[DFT (r2SCAN)] intermetallic Cu7GaAl4 (P-1, triclinic): volume per atom = 12.7 Å^3/atom
[DFT (LDA)] ordered AuInTe0.75Se1.25 (P1, triclinic): hole effective mass m_h* harmonically averaged over directions = 0.536 mₑ
[hybrid DFT (HSE06)] r-BN (R3m), O substituting for N, 1 in 32: calculated largest E_g near the Fermi energy = 5.045 eV, calculated HOMO-LUMO gap = 0.000 eV [expt.: undoped BN (3-layer polytype, R3m): optical gap = 5.95 eV (8 K, micro-photoluminescence)]
[SevenNet-l3i5 (machine-learned potential)] Cd4SeSTe2 (I-4): ΔH_f = -0.54 eV/atom
[DFT (PBEsol)] intermetallic TiPdIn (P63/mmc, hexagonal), (10-10) facet, slab thickness = 8.0 Å: workfunction = 4.85 eV
[hybrid DFT (HSE06)] Ca3BSbO3 (P63/mmc, hexagonal), Ge-on-B substitution, site fraction 1/6: a-axis lattice constant = 5.189 Å, lattice constant c = 12.77 Å, average nearest-neighbor distance at the 3-coordinate dopant site = 1.805 Å, relative variation of the volume per atom = 1.788 %
[DFT (PBEsol)] TlHF2 (I4/mcm), (100) surface, 11.7 Å film: E_vac − E_CBM = 3.38 eV
[OFR2] zinc tungsten oxide (I41/a, tetragonal): calculated band gap = 2.15 eV
[SOGGA] silver gallium aluminum sulfide (Ag3Ga2AlS6) (I-4, tetragonal) (remark: doubtful: it includes the strain energy of another functional's geometry): ΔH_f = -0.56 eV/atom
[DFT (PBEsol)] lithium yttrium sulfide (LiYS2) (I41/amd, tetragonal), neutral Li on the Y site, 32-atom cell, μ_i = μ_i(pure element): defect formation energy = 5.75 eV
[DFT (r2SCAN)] NaLiZnO2 (C2/m), Co substituting for Li, 1 in 6: a-axis lattice constant = 11.46 Å, lattice parameter b = 3.149 Å, lattice constant c = 6.902 Å, average nearest-neighbor distance at the 4-coordinate dopant site = 2.090 Å, relative variation of the volume per atom = 3.671 %
[DFT (r2SCAN)] Nb2CP MAX phase, neutral C vacancy, 32-atom host supercell: mean radial shift ⟨Δr⟩ of the defect's first neighbours (negative if inward) = 0.052 Å, max. displacement of host atoms = 0.055 Å
[r2SCAN+D3(BJ)] Mo4Se5Te3 (P1): a-axis lattice constant = 3.387 Å, lattice parameter b = 5.863 Å, lattice constant c = 13.87 Å
[r2SCAN+rVV10] rubidium difluoroiodate (Pca21, orthorhombic), (100) facet, slab thickness = 8.4 Å: surface energy per unit area = 0.31 J/m²
[DFT (r2SCAN)] intermetallic Ca6Pt5Au (Immm, orthorhombic): a-axis lattice constant = 4.932 Å, lattice parameter b = 6.983 Å, lattice constant c = 14.81 Å, density = 9.202 g/cm3, avg. NN distance r_NN = 3.001 Å, minimum interatomic distance = 2.989 Å
[HSE12s] titanium tantalum niobium carbide (TiTa2NbC4) (I-4m2, tetragonal), (100) facet, slab thickness = 6.6 Å (remark: doubtful: it includes the strain energy of another functional's geometry): surface energy per unit area = 1.72 J/m²